HSE06 run on 1T-Lu2CCl2 (P-3m1) finished: calculated least direct gap = 1.82 eV
PBEsol run on TlInF6 (R-3) finished: calculated least direct gap = 2.78 eV
r2SCAN run on AlMoReO8 (P-1) finished: calculated least direct gap = 3.43 eV
HSE06+D3 run on YOCl (P4/nmm) finished: calculated least direct gap = 6.38 eV, density = 4.79 g/cm³, energy above competing phases = -111 meV/atom
HSE06 run on TiNF (R-3m) finished: calculated least direct gap = 3.12 eV
HSE06 run on CuAlSiSe4 (I-4) finished: calculated least direct gap = 3.17 eV
HSE06 run on Ag2SiO3 (P212121) finished: calculated least direct gap = 2.02 eV
r2SCAN run on Na2WO4 (Cmcm) finished: calculated least direct gap = 5.31 eV
HSE06 run on K2NiF4-type Ba2SnO4 finished: calculated least direct gap = 4.72 eV
HSE06 run on Be2PoTe (I-42d) finished: calculated least direct gap = 2.37 eV
HSE06 run on BaCI (P2_1/c) finished: calculated least direct gap = 3.60 eV
HSE06 run on Y2MgTe4 (Fd-3m) finished: calculated least direct gap = 1.30 eV
r2SCAN run on MgZnCr2O8 (C2/m) finished: calculated least direct gap = 2.45 eV
HSE06 run on InRhV2O8 (C2/m) finished: calculated least direct gap = 3.36 eV
HSE06 run on α-UOF4 finished: calculated least direct gap = 4.71 eV
HSE06 run on KAuF6 (R-3m) finished: calculated least direct gap = 4.39 eV
HSE06 run on Cs3Cu5O4 (C2/m) finished: calculated least direct gap = 2.49 eV
HSE06 run on CsInF4 (Cmcm) finished: calculated least direct gap = 6.81 eV
HSE06 run on PdP2O6 (Pmna) finished: calculated least direct gap = 4.10 eV
HSE06 run on PbVO3Cl (Pca2_1) finished: calculated least direct gap = 2.96 eV; vs expt.: PbVO3Cl (Pnma): band gap = 2.25 eV (powder, diffuse reflectance)
HSE06 run on PbCuI3 (C2/m) finished: calculated least direct gap = 2.77 eV
HSE06 run on RaBaO2 (Fd-3m) finished: calculated least direct gap = 3.19 eV
HSE06 run on Ag2ZrCl6 (R-3) finished: calculated least direct gap = 3.99 eV
HSE06 run on HgSnF6 (R-3) finished: calculated least direct gap = 4.44 eV
HSE06 run on Cs2TaVO6 (P21) finished: calculated least direct gap = 5.02 eV
r²SCAN+D4 run on B2S2O9 (C2) finished: calculated least direct gap = 8.00 eV
HSE06 run on KErTe2 (R-3m) (remark: 4f levels left out) finished: calculated least direct gap = 3.08 eV
HSE06 run on PbTaF7 (P2_1/m) finished: calculated least direct gap = 6.96 eV
HSE06 run on La3AsS3 (C2) finished: calculated least direct gap = 1.30 eV
PBEsol run on RbBiRh2O6 (R-3) finished: calculated least direct gap = 1.12 eV
HSE06 run on Sc2CBr2 (R-3m) finished: calculated least direct gap = 2.02 eV
HSE06 run on rhombohedral BaTiO3 (R3m) finished: calculated least direct gap = 4.14 eV; vs expt.: BaTiO3 (P4mm): smallest direct gap = 3.05 eV (298 K, optical absorption)